Computed values

SnSi3C4 (space group P-43m), -0.5% biaxial strain in the (111) plane | GFN1-xTB (tight binding) | energy relative to the unstrained cell: 0.797 meV/atom | mean in-plane stress, positive in tension: -2.232 GPa
MgCd3S3Se (space group Pm), on the lattice of MgZn3S3Se | HSE06@PBE | calculated band gap: 2.61 eV
monoclinic AlGa7P3As5 (space group Cm, #8) | PBE | hole mass (harmonic mean over directions): 0.119 m_e
hexagonal Sc3InN4 (space group P-6m2, #187), +0.75% shear strain between [11-20] and [0001] | PBE | hole mass (harmonic mean over directions): 0.288 m_e | energy relative to the unstrained cell: 0.266 meV/atom | shear stress: 0.814 GPa
rhombohedral Al5P3N2 (space group R3m, #160) | MACE-MPA-0 (machine-learned potential) | lowest optical phonon at the zone centre (negative if imaginary): 70.21 cm⁻¹
HfTiPtSe6 (space group P3m1), +4.5% biaxial strain in the (0001) plane, other dimensions held | vdW-DF (remark: doubtful) | density of states within about 0.2 eV of the Fermi level: 0.216 states/eV per atom
rhombohedral BiTl (space group R-3m, #166) | PET-MAD-S 1.6 (machine-learned potential) | energy relative to the CsCl type structure: -67.77 meV/atom
rhombohedral Sn2Si3C4Ge (space group R3m, #160) | LDA (remark: doubtful: it includes the strain energy of another functional's geometry) | energy of formation: 0.27 eV per atom
CoAs (space group Pnma), +3% biaxial strain in the (001) plane | PBE | longest distance from As to its first shell of neighbours: 2.501 Å | strain normal to the (001) plane: -3.129 %
hexagonal MgO (magnesia) (space group P6_3mc, #186), on the lattice of ZnO | PBE | mean electron mass: 0.34 electron masses
cubic Si3C5 (space group P-43m, #215) | PBE | volume: 9.3 Å³ per atom
tetragonal CSi5N8 (space group I-4, #82) | HSE06@PBE | calculated smallest direct gap: 4.026 eV
tetragonal Hf3La2Na2O10 (space group I4/mmm, #139), at 2 GPa | PBEsol | calculated smallest direct gap: 3.525 eV
trigonal MoWN2 (space group P3m1, #156) | PET-MAD-S 1.6 (machine-learned potential) | bulk modulus: 295 GPa
tetragonal InSc2N3 (space group I4/mmm, #139), -1.5% biaxial strain in the (001) plane, other dimensions held | PET-MAD-S 1.6 (machine-learned potential) (remark: without LO-TO splitting) | top optical phonon: 584 cm⁻¹
trigonal WHfCN (space group P3m1, #156) | PET-OMat-S (machine-learned potential) | volume: 11.3 Å³ per atom
monoclinic NbTaY2O8 (space group C2, #5), +2.4% biaxial strain in the (010) plane, other dimensions held | PBEsol (remark: doubtful) | hole mass (harmonic mean over directions): 1.711 m_e | energy relative to the unstrained cell: 16.57 meV/atom
wurtzite BAs (space group P63mc), +2.4% biaxial strain in the (0001) plane | PBEsol | strain normal to the (0001) plane: -0.323 %
orthorhombic TiO2 (titania) (space group Pnma, #62) | PBEsol (remark: doubtful) | lowest optical phonon at the zone centre (negative if imaginary): 32.11 cm⁻¹
TiWS2Te2 (space group P-6m2), at 1 GPa | r2SCAN+rVV10 | density of states within about 0.2 eV of the Fermi level: 0.707 states/eV per atom
CaCu5-type Co5Y, -1% biaxial strain in the (0001) plane | SevenNet-l3i5 (machine-learned potential) | volume: 13.7 Å³ per atom [expt.: unstrained Co5Y (P6/mmm): volume = 14.06 Å³/atom (diffraction)]
cubic GeSiO4 (space group F-43m, #216) | PBEsol | density: 2.412 g/cm³ | mean distance to the nearest neighbour: 1.628 Å
InGa2PBi2 (space group I-4m2) | LDA (remark: without LO-TO splitting) | top optical phonon: 293 cm⁻¹
monoclinic SbSI (antimony sulfide iodide) (space group P2_1/m, #11), -1.5% uniaxial strain along [100] | PBE+D3(BJ) | lattice constant a: 9.159 Å | lattice constant b: 4.051 Å | lattice constant c: 10.16 Å | density: 4.947 g/cm³ | mean distance to the nearest neighbour: 2.726 Å | mean transverse strain: 0.379 % [expt.: unstrained SbSI (Pnma): density = 5.33 g/cm³ (308 K, X-ray)]